According to DFT-LDA, InGa$_{2}$Sb$_{2}$As in Imm2, #44 has an average volume per atom of 27.5 A^3/atom.
According to HSE, Ti$_{2}$VNi in P4/mmm, #123 has an average volume per atom of 14.0 A^3/atom.
According to optB88-vdW, SnPtO$_{4}$ in Cmmm, #65 has an average volume per atom of 12.1 A^3/atom.
At the PET-MAD-S 1.6 (machine-learned potential) level, Sr$_{2}$PtSe in P4/mmm, #123 shows an average volume per atom of 29.7 A^3/atom.
As measured, unstrained TaS2 (Fmm2) has a volume of 35.06 Å³/atom (diffraction). According to HSE06+D3(BJ), 3R-tantalum disulphide (uniaxial strain ε = -1% along [0001]) has an average volume per atom of 18.0 A^3/atom.
According to GGA-PBEsol, SnSi$_{3}$ in C2/m, #12 has an average volume per atom of 23.2 A^3/atom.
According to r²SCAN, Au$_{2}$CdHfSe$_{2}$Te$_{2}$ in Fmm2, #42 has an average volume per atom of 29.8 A^3/atom.
At the SOGGA level, NbV2Mo in C2 shows an average volume per atom of 14.6 A^3/atom.
According to r2SCAN+rVV10, SnGe$_{3}$S$_{4}$ in Pm, #6 has an average volume per atom of 21.9 A^3/atom.
According to r2SCAN+D3(BJ)-ATM, BaSr$_{2}$CaSe$_{2}$S$_{2}$ in P2/m, #10 has an average volume per atom of 29.3 A^3/atom.
At the GAM level, KAg3SnSe4 in P-43m shows an average volume per atom of 35.7 A^3/atom.
At the rMS-RPBEl level, MgAgAs-type TiPtGe (uniaxial strain ε = +1% along [111]) shows an average volume per atom of 17.7 A^3/atom.